{"formula": "H13Li3Na2Si2", "sg": "P-1", "xc": "DFT (r2SCAN)", "theoretical band gap [eV]": 3.13}
{"formula": "BiCuO8W2", "sg": "P-1", "expt.": "BiCuO8W2 (P1): volume 13.12 Å³/atom (diffraction)", "xc": "DFT (r2SCAN)", "volume [Å³/atom]": 13.3}
{"formula": "BBe2F2O3Tl", "sg": "R32", "xc": "hybrid DFT (HSE06)", "theoretical least direct gap [eV]": 6.40}
{"formula": "K5As2", "sg": "R-3m", "xc": "hybrid DFT (HSE06)", "theoretical band gap [eV]": 0.39}
{"formula": "AgCrS2 (silver chromium disulfide)", "sg": "R-3m", "xc": "DFT (r2SCAN)", "density [g/cm³]": 4.75, "energy above competing phases [meV/atom]": -45, "cohesive energy [eV/atom]": 3.81}
{"formula": "CaEr6Po2Rh2", "sg": "Imm2", "xc": "DFT (r2SCAN)", "density [g/cm³]": 9.19, "energy above competing phases [meV/atom]": 77, "states at Fermi level [per eV per atom]": 0.61}
{"formula": "CdCl3FeO", "sg": "Cmcm", "xc": "r2SCAN+U", "volume [Å³/atom]": 20.4}
{"formula": "CuS2 (copper disulphide)", "sg": "P42/mnm", "expt.": "CuS2 (pyrite type, Pa-3): density 4.24 g/cm³", "xc": "DFT (r2SCAN)", "density [g/cm³]": 3.46, "energy above competing phases [meV/atom]": 77, "cohesive energy [eV/atom]": 3.38}
{"formula": "spinel nickel orthogermanate", "xc": "hybrid DFT (HSE06)", "narrowing of the HSE06 gap on aligning the spins [eV]": 0.16, "HSE06 gap with parallel spins [eV]": 3.75}
{"formula": "CoPd3Sn4", "sg": "Pm", "xc": "DFT (r2SCAN)", "shear modulus [GPa]": 42, "Young's modulus [GPa]": 110}
{"formula": "AlS6Si2Tl", "sg": "P1", "xc": "hybrid DFT (HSE06)", "theoretical least direct gap [eV]": 4.20}
{"formula": "AuCl6CuK2", "sg": "P21/c", "xc": "r2SCAN+rVV10", "formation energy [eV/atom]": -1.32}
{"formula": "ZnNiS2", "sg": "Pc", "xc": "r2SCAN+rVV10", "theoretical least direct gap [eV]": 0.83}
{"formula": "CoLiMnO4", "sg": "Imma", "xc": "PBE+U", "largest atomic moment [μB]": 2.79, "magnetisation [T]": 0.00, "lead of parallel spins over the best other order [meV per magnetic atom]": -2}
{"formula": "Cr4F11", "sg": "C2/c", "xc": "r2SCAN+U", "formation energy [eV/atom]": -2.93}
{"formula": "Ca2NI", "sg": "P63/mmc", "xc": "hybrid DFT (HSE06)", "theoretical least direct gap [eV]": 3.45}
{"formula": "Co3V", "sg": "Fm-3m", "xc": "DFT (r2SCAN)", "net magnetic moment [μB/atom]": 1.28}
{"formula": "VO (vanadium(II) oxide)", "sg": "R-3m", "expt.": "VO (Fm-3m): formation enthalpy -418.4 kJ/mol, or -2.168 eV/atom (298 K)", "xc": "r2SCAN+U", "formation energy [eV/atom]": -2.09}
{"formula": "C2Cl4N4", "sg": "P-1", "xc": "hybrid DFT (HSE06)", "theoretical least direct gap [eV]": 2.92}
{"formula": "BaY(BO3)(CO3)", "sg": "P21/m", "xc": "DFT (PBE)", "net magnetic moment [μB/atom]": 0.00}
{"formula": "MgNNi", "sg": "P4/mmm", "xc": "DFT (r2SCAN)", "net magnetic moment [μB/atom]": 0.00}
{"formula": "InPd2Ti", "sg": "Fm-3m", "xc": "DFT (PBE)", "shear modulus [GPa]": 27, "Young's modulus [GPa]": 75}
{"formula": "Br4CuV", "sg": "Cmcm", "case": "bands: r2scan", "xc": "DFT (r2SCAN)", "width W of the frontier d bands [eV]": 1.29, "strongest hopping in the frontier d bands [eV]": 0.145, "spread of the frontier d orbitals' levels [eV]": 0.44}
{"formula": "AgInLu", "sg": "P-62m", "xc": "DFT (r2SCAN)", "density [g/cm³]": 10.00, "cohesive energy [eV/atom]": 3.63, "states at Fermi level [per eV per atom]": 0.28}
{"formula": "beta-FeHTi", "sg": "Pmma", "xc": "PBEsol+DMFT at 600 K with a fixed double counting, paramagnetic", "paramagnet's gap by DMFT [eV]": 0.0, "mass enhancement by DMFT": 1.8, "electronic heat capacity coefficient γ by DMFT, per formula unit [mJ/(mol K²)]": 9.6, "instantaneous local moment by DMFT [μB]": 1.78, "lasting local moment by DMFT [μB]": 0.6}
{"formula": "Co3O12Y5", "sg": "P-1", "xc": "the learned potential PET-OMATPES, at its own relaxed structure and not DFT's", "volume in a learned potential, at its own relaxed structure [Å³ per atom]": 11.25, "formation energy in a learned potential, at its own relaxed structures [eV per atom]": -2.844, "energy above rivals in a learned potential, at its own relaxed structures [meV per atom]": 82}
{"formula": "AgNa3O2", "sg": "R-3c", "expt.": "AgNa3O2 (Ibam): volume 14.68 Å³/atom (diffraction)", "xc": "r2SCAN+rVV10", "volume [Å³/atom]": 15.2}
{"formula": "CoVO3", "sg": "P-1", "xc": "r2SCAN+U", "volume [Å³/atom]": 10.1}
{"formula": "AcPtSb", "sg": "P63/mmc", "xc": "r2SCAN+rVV10", "shear modulus [GPa]": 35.2, "Young's modulus [GPa]": 93.8}
{"formula": "ZnCN2 (zinc carbodiimide)", "sg": "I-42d", "expt.": "band gap 4.32 eV (indirect gap)", "xc": "hybrid DFT (HSE06)", "theoretical band gap [eV]": 4.94}
{"formula": "BaHfF6 (barium hexafluorohafnate)", "sg": "Cmme", "xc": "hybrid DFT (HSE06)", "theoretical least direct gap [eV]": 9.49, "density [g/cm³]": 5.92, "energy above competing phases [meV/atom]": -3}
{"formula": "GdSbSc", "sg": "P4/nmm", "case": "element: H", "xc": "DFT (r2SCAN)", "theoretical band gap once filled with H [eV]": 0.00}